Ti2Bi5O12 (space group C2/m); MACE-MPA-0 (machine-learned potential); atomic volume: 14.6 Å³/atom
V3Rh (space group Pm-3n); HSE06; atomic volume: 13.2 Å³/atom; vs measured: volume 13.54 Å³/atom (diffraction)
Pt2Co (space group Immm); r2SCAN-L; atomic volume: 14.3 Å³/atom
Cd4SSe3 (space group P-4m2); SG4; atomic volume: 27.4 Å³/atom
2H-molybdenum(IV) telluride (space group P63/mmc), biaxially strained by -3% in the (0001) plane; BEEF-vdW; atomic volume: 25.7 Å³/atom; vs measured: unstrained MoTe2 (P63/mmc): volume 24.96 Å³/atom (diffraction)
3R-copper(I) aluminate, biaxially strained by +3% in the (10-10) plane; r2SCAN-L; atomic volume: 10.4 Å³/atom; vs measured: unstrained CuAlO2 (R-3m): volume 10.04 Å³/atom (diffraction)
Ga2Al3Sb5 (space group I-4m2); LDA; atomic volume: 28.4 Å³/atom
Al2GaN3 (space group Imm2), pressure: 20 GPa; r²SCAN; atomic volume: 9.9 Å³/atom
TiSTe (space group P-3m1), biaxially strained by -1.5% in the (0001) plane; LDA; atomic volume: 20.3 Å³/atom
SnPtO (space group P3m1); rVV10; atomic volume: 17.0 Å³/atom
niobium gallium carbide MAX phase, biaxially strained by +1.5% in the (0001) plane; r2SCAN+D3(BJ)-ATM+SOC; atomic volume: 14.5 Å³/atom
Ti2ZrVGe2 (space group P-4m2); vdW-DF3-opt2; atomic volume: 16.5 Å³/atom
SnSTe (space group C2/m), biaxially strained by +1.6% in the (100) plane; rev-vdW-DF2; atomic volume: 29.7 Å³/atom
ScAuTe2 (space group R3m); r²SCAN; atomic volume: 29.0 Å³/atom
Hf3Ge3N8 (space group R-3m); r²SCAN; atomic volume: 11.7 Å³/atom
CsPb2F5 (space group I4/mmm), -1.6% uniaxial strain along [100]; PBEsol; atomic volume: 19.2 Å³/atom
Cd2Si2PSbAs2 (space group C2), uniaxially strained by -1% along [010]; mBEEF; atomic volume: 24.5 Å³/atom
CuTi3N (space group P63/mmc); PBEsol; atomic volume: 13.0 Å³/atom
HfTi5CN5 (space group P3m1); r2SCAN+D3(BJ)-ATM; atomic volume: 9.9 Å³/atom
dihafnium sulfide (space group P63/mmc); MS-B86bl; atomic volume: 19.2 Å³/atom
Tl2MoNaF6 (space group Fm-3m); r²SCAN; atomic volume: 15.9 Å³/atom; vs measured: volume 16.17 Å³/atom (diffraction)
K2SnWO6 (space group Fm-3m); HSE06; atomic volume: 12.6 Å³/atom
InAu2PdSb (space group P3m1); PBEsol; atomic volume: 20.5 Å³/atom
Ta4Ti (space group R-3m), biaxially strained by -2.4% in the (0001) plane; mBEEF; atomic volume: 16.8 Å³/atom